{"compound": "talmessite (Ca₂MgH₄As₂O₁₀)", "method": "MACE-MPA-0 (machine-learned potential)", "volume [Å³/atom]": 11.0}
{"compound": "HfW₂CN₂", "space_group": "P3m1", "system": "P = 2 GPa", "method": "PBEsol", "volume [Å³/atom]": 12.7}
{"compound": "Ga3AlO6", "space_group": "Cm", "system": "at 7.5 GPa", "method": "PBE", "volume [Å³/atom]": 10.2}
{"compound": "PbCd₃Se₄", "space_group": "Cm", "system": "+2.4% (100) biaxial strain", "method": "LDA", "volume [Å³/atom]": 28.2}
{"compound": "InGaTe₃", "space_group": "P6₃/mmc", "method": "r2SCAN", "volume [Å³/atom]": 32.3}
{"compound": "HfTi₂NbN₄", "space_group": "P2/m", "system": "P = 8 GPa", "method": "MACE-MPA-0 (machine-learned potential)", "volume [Å³/atom]": 10.2}
{"compound": "LiNaO", "space_group": "I4/mmm", "method": "PBE", "volume [Å³/atom]": 14.8}
{"compound": "defect chalcopyrite HgGa₂Se₄", "system": "-1% (001) biaxial strain", "method": "PBEsol", "volume [Å³/atom]": 25.2}
{"compound": "InScAsI", "space_group": "P6̄m2", "system": "P = 2 GPa", "method": "rev-vdW-DF2", "volume [Å³/atom]": 29.1}
{"compound": "ordered Sc₀.₅Al₀.₅N", "space_group": "I4₁/amd", "method": "PBE", "volume [Å³/atom]": 10.1}
{"compound": "CdSnO₂", "space_group": "P4/mmm", "method": "PET-OMat-S (machine-learned potential)", "volume [Å³/atom]": 15.1}
{"compound": "ordered In₀.₅Al₀.₅N", "space_group": "P3m1", "system": "-2% (101̄0) biaxial strain", "method": "LDA", "volume [Å³/atom]": 12.4}
{"compound": "CdZnGa₄O₈", "space_group": "C2/m", "system": "+0.5% (001) biaxial strain", "method": "GFN1-xTB (tight binding)", "volume [Å³/atom]": 11.6}
{"compound": "Na₂CoNiO₄", "space_group": "P3̄m1", "system": "-0.8% (0001) biaxial strain", "method": "CHGNet 0.3.0 (machine-learned potential)", "volume [Å³/atom]": 10.4}
{"compound": "CsTlF₂", "space_group": "P4/mmm", "method": "PBEsol", "volume [Å³/atom]": 23.8}
{"compound": "ordered Ge₀.₂₅Si₀.₇₅O₂", "space_group": "C2", "system": "+2.4% (001) biaxial strain", "method": "PET-OMAD-S (machine-learned potential)", "volume [Å³/atom]": 15.5}
{"compound": "BaBiSe₂Br", "space_group": "I4mm", "method": "PBE+D3(BJ)", "volume [Å³/atom]": 35.2}
{"compound": "H₂O", "space_group": "P4₂nm", "system": "+1.2% [001] uniaxial strain", "method": "r²SCAN+D3(BJ)", "remark": "doubtful", "volume [Å³/atom]": 5.9, "observed": "unstrained H2O (R-3): volume 8.45 Å³/atom (diffraction)"}
{"compound": "Li2O", "space_group": "Fm-3m", "system": "+1% biaxial strain in the (111) plane", "method": "rigid-ion Morse (force field)", "volume [Å³/atom]": 8.3, "observed": "unstrained Li2O (Fm-3m): volume 8.23 Å³/atom (diffraction)"}
{"compound": "AlSb", "space_group": "F4̄3m", "method": "PBEsol", "volume [Å³/atom]": 29.2, "observed": "volume 28.86 Å³/atom (diffraction)"}
{"compound": "SrCaRu₂O₆", "space_group": "I4̄2m", "method": "PBE", "volume [Å³/atom]": 12.0}
{"compound": "GeAs₂S₂Te₂", "space_group": "I4̄m2", "method": "r2SCAN", "volume [Å³/atom]": 24.6}
{"compound": "Zn2CrGaO5", "space_group": "P63/mmc", "method": "PBE+U", "volume [Å³/atom]": 11.4}
{"compound": "ReO3-type AlF₃", "method": "PET-MAD-S 1.6 (machine-learned potential)", "volume [Å³/atom]": 11.7, "observed": "AlF3 (R-3c): volume 10.92 Å³/atom (diffraction)"}
{"compound": "w-InN", "method": "MACE-MPA-0 (machine-learned potential)", "volume [Å³/atom]": 16.2, "observed": "volume 15.39 Å³/atom (diffraction)"}
{"compound": "Mg₃CuO₄", "space_group": "Pm3̄m", "system": "-0.5% (001) biaxial strain", "method": "r2SCAN", "volume [Å³/atom]": 9.2}
{"compound": "GeSb", "space_group": "P6₃/mmc", "method": "MACE-MPA-0 (machine-learned potential)", "volume [Å³/atom]": 25.2}
{"compound": "zinc-blende AlAs", "space_group": "F4̄3m", "system": "-1.5% (001) biaxial strain", "method": "PBE", "volume [Å³/atom]": 23.2, "observed": "unstrained AlAs (F-43m): volume 22.67 Å³/atom (diffraction)"}
{"compound": "NaLaHfZrO₆", "space_group": "I4̄", "method": "r2SCAN", "volume [Å³/atom]": 13.4}
{"compound": "ordered Cd₀.₅Zn₀.₅S", "space_group": "P3m1", "system": "-1% [0001] uniaxial strain", "method": "Stillinger-Weber (force field)", "volume [Å³/atom]": 22.1}
{"compound": "zinc-blende InP", "method": "PBEsol", "volume [Å³/atom]": 25.4, "observed": "volume 25.41 Å³/atom (diffraction)"}
{"compound": "TaGe₂", "space_group": "I4/mmm", "method": "PBE", "volume [Å³/atom]": 16.5, "observed": "TaGe2 (P6222): volume 15.79 Å³/atom (diffraction)"}